DFT results

| Crystal | Space group | experiment | Theory | Volume [Å³/atom] |
|---|---|---|---|---|
| Mg5ZnO6 | P-4m2 | - | HSE06 | 14 |
| Pd2In | Pnma | - | PET-OMAD-S (machine-learned potential) | 16 |
| YTiPt | P-62m | - | r2SCAN | 21 |
| Ca2Ti2S3O3 | Fmm2 | - | PBEsol | 16 |
| PbSnO3 (lead metastannate) | R-3c | PbSnO3 (Fd-3m): volume = 15.39 Å³/atom (diffraction) | HSE06 | 13 |
| BaSrIn2I6 | R3 | - | SevenNet-l3i5 (machine-learned potential) | 52 |
| CsAgCdTe2 | I-4m2 | - | HSE06 | 35 |
| BaSr4Au2O8 | I4/mmm | - | SevenNet-l3i5+D3(BJ) (machine-learned potential) | 16 |
| K2CdSbH | P21/m | - | PET-OMat-S (machine-learned potential) | 30 |
| CuGe | P63/mmc | - | PET-OMAD-S (machine-learned potential) | 15 |
| Pd2AuTe6 | P-31m | - | PET-OMAD-S (machine-learned potential) | 24 |
| NbRhAs | Pnma | - | HSE06 | 15 |
| CdHg3S2TeSe | Imm2 | - | PET-OMAD-S (machine-learned potential) | 28 |
| Lu2MoWN6 | R3 | - | SevenNet-0 (machine-learned potential) | 13 |
| CaMg2Al2N4 | Cm | - | PBEsol | 12 |
| AgInSe2 (silver indium selenide) | Pna21 | AgInSe2 (I-42d): volume = 27.27 Å³/atom (diffraction) | MACE-MPA-0 (machine-learned potential) | 29 |